HSE06 run on ZnMoO4 [C2/c], sheet, 2 layers finished: electron affinity = 4.60 eV
r2SCAN+rVV10 run on MnPt3O8 [R-3m], sheet, 1 layer (remark: not the ground state) finished: largest spin moment on one atom = 2.769 μB
r2SCAN run on ZnSnO3 [R32], neutral Zn interstitial, 40-atom cell, from the pure elements (remark: doubtful) finished: formation energy = 3.41 eV
HSE06 run on monoclinic Zn5SeTe4 (010) [Cm, no. 8], 6.4 Å thick film finished: electron affinity = 3.39 eV
HSE06 run on orthorhombic K4Cu2SbBi [Amm2, no. 38] finished: theoretical band gap = 1.40 eV
PBEsol run on Zr2AlC [R-3m], (11-20) surface, 8.2 Å film finished: surface energy = 2.30 J/m2
HSEsol run on orthorhombic Mg2Zn5Te7 (magnesium zinc telluride) [Imm2, no. 44], neutral Te monovacancy (VTe) (site 2 of 4), cell size N_atoms = 28 finished: theoretical widest gap near the Fermi level = 2.086 eV, theoretical gap between filled and empty levels = 2.086 eV
r2SCAN run on tetragonal ZrVPt6 intermetallic [P4/mmm, no. 123], neutral Pt monovacancy (v_Pt) (next to 8 Pt, 2 V and 2 Zr), cell size N_atoms = 32 finished: density of states within about 0.4 eV of the Fermi level = 0.575 states/eV per atom, spin polarisation near the Fermi level = 46.24 %, net spin moment of the cell = 6.397 μB, largest spin moment on one atom = 1.853 μB
r2SCAN run on monoclinic Al5P3As2 [C2, no. 5], neutral P monovacancy (VP) (site 1 of 2), 30-atom host supercell, chemical potentials taken from the elemental phases finished: formation energy = 4.75 eV
PBEsol run on orthorhombic La3Ni3Ge2 (lanthanum nickel germanide) [Cmcm, no. 63], (110) face, 7.8 Å thick film finished: work function = 2.95 eV
HSEsol run on monoclinic Ti2HgCl4 (titanium mercury chloride) [C2/m, no. 12] finished: theoretical widest gap near the Fermi level = 0.676 eV, theoretical gap between filled and empty levels = 0.676 eV
PBEsol run on tetragonal Pd8Te (palladium telluride) [I4/mmm, no. 139] finished: lowest optical phonon at the zone centre (negative if imaginary) = 78.93 cm⁻¹
r2SCAN run on corundum-type V2O3 [R-3c], Zr substituting for V, 1 in 16 finished: lattice constant a = 5.022 Å, lattice constant c = 14.04 Å, mean distance from the doped site to its 6 nearest neighbours = 2.097 Å, change in volume per atom = 2.160 %
optB86b-vdW run on ScHfAg, (001) film, about 12 Å thick ({001} on the underlying tetragonal axes) finished: theoretical band gap = 0.00 eV
r2SCAN run on cubic Ba2P (barium phosphide) [Fd-3m, no. 227], (001) face, 13.1 Å thick film finished: mean distance to the nearest neighbour = 3.149 Å, distance between the film's outermost nuclei = 10.27 Å, shortest distance between two atoms = 3.094 Å
HSE06 run on LaBiO3 [Pnma], (100) surface, 6.5 Å film finished: theoretical smallest direct gap = 3.634 eV
HISS run on orthorhombic InSbSe3 (100) [Pnma, no. 62], 5.0 Å thick film finished: theoretical band gap = 1.26 eV; vs experimental value: bulk InSbSe3 (Pnma): band gap = 0.92 eV (optical measurement)
r2SCAN run on hexagonal Zr4GeC2As (11-20) [P-6m2, no. 187], 8.4 Å thick film finished: work function = 3.49 eV
PET-MAD-S 1.6 (machine-learned potential) run on tetragonal Ti2Ga3 intermetallic [P4/m, no. 83] finished: formation energy = -0.51 eV/atom
r2SCAN run on cubic TiCu2 intermetallic [Fd-3m, no. 227], Mg atom occupying a Ti lattice site (MgTi), 1 of 8 replaced finished: lattice constant a = 6.874 Å, mean distance from the doped site to its 16 nearest neighbours = 2.899 Å, change in volume per atom = 0.339 %
LDA run on PtAu3 intermetallic, (110)-cut slab, approximately 8 Å thick, {100} in cubic notation, with iron replacing the outermost gold finished: density of states within about 0.2 eV of the Fermi level = 1.195 states/eV per atom, spin polarisation near the Fermi level = -74.58 %, largest spin moment on one atom = 3.246 μB
rMS-RPBEl run on 6R-tantalum diselenide finished: density of states within about 0.4 eV of the Fermi level = 0.541 states/eV per atom
AM05 run on monoclinic CdZnSe2 (cadmium zinc selenide) [C2, no. 5], neutral Zn interstitial (Zn_i), 36-atom host supercell, chemical potentials taken from the elemental phases (remark: doubtful: it includes the strain energy of another functional's geometry) finished: formation energy = 2.24 eV
HISS run on tetragonal Ca2PtPd3Ga4 intermetallic [P-4m2, no. 115], neutral antisite Ga on the Pd sublattice (GaPd) (4-fold site), cell size N_atoms = 30 finished: density of states within about 0.4 eV of the Fermi level = 0.382 states/eV per atom
r2SCAN+rVV10 run on Ta8Cr [I4/mmm], (110) surface, 13.8 Å film finished: density of states within about 0.2 eV of the Fermi level = 1.232 states/eV per atom
r2SCAN run on MnFe3Co2 [Cmmm] finished: net magnetic moment = 2.47 μB/atom
HSE06 run on LaYPd2 [P4/mmm], Pt substituting for Pd, 1 in 16 (remark: doubtful: it includes the strain energy of another functional's geometry) finished: substitution energy = -0.69 eV
HSE12s run on monoclinic Ba3Pd2Ge4 (barium palladium germanide) [C2/m, no. 12], (110) face, 7.9 Å thick film (remark: doubtful: it includes the strain energy of another functional's geometry) finished: surface energy = 0.71 J/m2
SCAN+rVV10 run on AgCuF6 [R-3], Au substituting for Cu, 1 in 4 finished: net spin moment of the cell = 2 μB, largest spin moment on one atom = 1.046 μB
r2SCAN run on orthorhombic ZrCuSi (zirconium copper silicide) [Pnma, no. 62], Li atom occupying a Cu lattice site (LiCu), 1 of 8 replaced finished: lattice constant a = 6.508 Å, lattice constant b = 3.931 Å, lattice constant c = 7.275 Å, mean distance from the doped site to its 4 nearest neighbours = 2.461 Å, change in volume per atom = 0.513 %
r2SCAN run on monteponite (cadmium oxide), Te atom occupying a Cd lattice site (TeCd), doped with 12.5% tellurium finished: lattice constant a = 4.819 Å, mean distance from the doped site to its 6 nearest neighbours = 2.260 Å, change in volume per atom = 6.052 %
PET-OMat-S (machine-learned potential) run on IrRh2Ni2Al5 [P4/mmm] finished: formation energy = -0.87 eV/atom